{"compound": "triclinic InAl₂Sc₃N₆", "space_group": "P1̄", "system": "P1̄ ordering, 43% unlike pairs", "method": "PET-OMAD-S (machine-learned potential)", "volume [Å³ per atom]": 10.5}
{"compound": "WMoGeSi3", "space_group": "Amm2", "system": "-0.75% uniaxial strain along [010]", "method": "CHGNet 0.3.0 (machine-learned potential)", "volume [Å³ per atom]": 14.1}
{"compound": "hexagonal RbC₈", "space_group": "P6/mmm", "method": "SevenNet-l3i5 (machine-learned potential)", "volume [Å³ per atom]": 14.1}
{"compound": "tetragonal MnBaSb₂", "space_group": "I4/mmm", "method": "GGA-PBE", "remark": "not the ground state", "volume [Å³ per atom]": 30.9, "observed": "volume 31.22 Å³/atom (diffraction)"}
{"compound": "rhombohedral Cd₂STe", "space_group": "R3m", "method": "GGA-PBEsol", "volume [Å³ per atom]": 29.3}
{"compound": "monoclinic ZrHf₃Se₈", "space_group": "C2/m", "system": "ordered variant in C2/m", "method": "r2SCAN+D3(BJ)", "volume [Å³ per atom]": 25.2}
{"compound": "alpha-BeCl2", "space_group": "Ibam", "method": "PBEsol+D3(BJ)", "remark": "doubtful: it relaxed to a cell whose proportions differ from the given one's by over 8%", "volume [Å³ per atom]": 19.6, "observed": "volume 22.58 Å³/atom (diffraction)"}
{"compound": "orthorhombic TiHfSiGe", "space_group": "Pmm2", "method": "MACE-MPA-0 (machine-learned potential)", "remark": "doubtful", "volume [Å³ per atom]": 16.9}
{"compound": "trigonal BAl₃P₂As₂", "space_group": "P3m1", "method": "optB88-vdW", "volume [Å³ per atom]": 19.9}
{"compound": "tetragonal VO₂", "space_group": "I4/m", "method": "r²SCAN", "volume [Å³ per atom]": 11.9, "observed": "VO2 (P21/c): volume 9.84 Å³/atom (diffraction)"}
{"compound": "fluorite-type SnO₂", "method": "GGA-PBE", "volume [Å³ per atom]": 11.7, "observed": "SnO2 (P42/mnm): volume 11.97 Å³/atom (diffraction)"}
{"compound": "orthorhombic MnMgF₄", "space_group": "Cmmm", "system": "under uniaxial strain of +1% in the [010] direction", "method": "GGA-PBE", "volume [Å³ per atom]": 12.6}
{"compound": "MoSiC2", "space_group": "P63mc", "system": "+1% biaxial strain in the (0001) plane", "method": "GGA-PBEsol", "volume [Å³ per atom]": 11.7}
{"compound": "cubic NiCo₃Si₈", "space_group": "Pm3̄m", "system": "-3% biaxial strain parallel to (110)", "method": "GFN1-xTB (tight binding)", "volume [Å³ per atom]": 13.5}
{"compound": "fluorite-type CoSi₂", "method": "SCAN", "volume [Å³ per atom]": 12.4, "observed": "volume 12.87 Å³/atom (diffraction)"}
{"compound": "rhombohedral NbLiS₃", "space_group": "R3̄", "system": "under uniaxial strain of -1.5% in the [11̄00] direction", "method": "GGA-PBEsol", "volume [Å³ per atom]": 18.8}
{"compound": "beta-NaS", "space_group": "P63/mmc", "system": "+3% biaxial strain in the (0001) plane", "method": "GGA-PBEsol", "volume [Å³ per atom]": 22.8, "observed": "unstrained NaS (R-3m): volume 26.23 Å³/atom (diffraction)"}
{"compound": "tetragonal TaAlCa₂O₆", "space_group": "P4/mmm", "method": "MACE-MPA-0+D3(BJ) (machine-learned potential)", "volume [Å³ per atom]": 11.7}
{"compound": "tetragonal TaSbSe₅", "space_group": "I4mm", "method": "GGA-PBE", "volume [Å³ per atom]": 47.4}
{"compound": "spinel Ti₂LiO₄", "space_group": "Fd3̄m", "system": "+0.75% biaxial strain parallel to (001)", "method": "GGA-PBEsol", "volume [Å³ per atom]": 10.5, "observed": "unstrained Ti2LiO4 (Fd-3m): volume 10.55 Å³/atom (diffraction)"}
{"compound": "orthorhombic MoV₃Ti₄N₄", "space_group": "Pmm2", "system": "+1.5% biaxial strain parallel to (010)", "method": "PET-MAD-S 1.6 (machine-learned potential)", "volume [Å³ per atom]": 12.0}
{"compound": "monoclinic Zn₂MgO₃", "space_group": "C2/m", "system": "C2/m ordering, 44% unlike pairs", "method": "rigid-ion Morse (force field)", "volume [Å³ per atom]": 9.2}
{"compound": "HfTi3N4", "space_group": "P4/mmm", "system": "-1% biaxial strain in the (001) plane", "method": "GFN1-xTB (tight binding)", "volume [Å³ per atom]": 9.3}
{"compound": "tetragonal HfSiO₄", "space_group": "I4₁md", "system": "15 GPa", "method": "r²SCAN", "volume [Å³ per atom]": 9.6, "observed": "HfSiO4 (I41/amd) at ambient pressure: volume 10.73 Å³/atom (diffraction)"}